According to Boltzmann equation in r2SCAN, scheelite-type SrMoO4 has a share of the lattice thermal conductivity that is tunnelling between modes at 300 K by the Boltzmann equation in r2SCAN of 7.45 %, a ratio of the best direction's lattice thermal conductivity to the worst's at 300 K by the Boltzmann equation in r2SCAN of 1.17, a lattice thermal conductivity in its worst direction at 300 K by the Boltzmann equation in r2SCAN of 3.32 W/(m K), a mean width of the phonons, as a share of their frequency, at 300 K by the Boltzmann equation in r2SCAN of 2.13 % and a mean lattice thermal conductivity in r2SCAN at 300 K of 3.7 W/(m K). In experiments on SrMoO4 (I41/a), the thermal conductivity is 4.2 W/(m K) (in the basal plane, 300 K).